DFT results

| Crystal | Space group | Case | Method | Result | measured |
|---|---|---|---|---|---|
| Sn3Si5 | P3m1 | B substituting for Si (site 3 of 5), 1 in 20 | PBEsol | D(E) averaged from about 0.4 eV below to about 0.4 eV above E_F 0.100 states/eV per atom | - |
| orthorhombic LiGaS₂ | Pna2₁, no. 33 | neutral sulfur vacancy (site 2 of 2), simulation box of 32 atoms | r²SCAN | calculated maximum gap around the Fermi energy 2.783 eV; calculated E_LUMO − E_HOMO 2.783 eV | undoped LiGaS2 (orthorhombic Pna21): band gap 4.15 eV (single crystal, optical absorption) |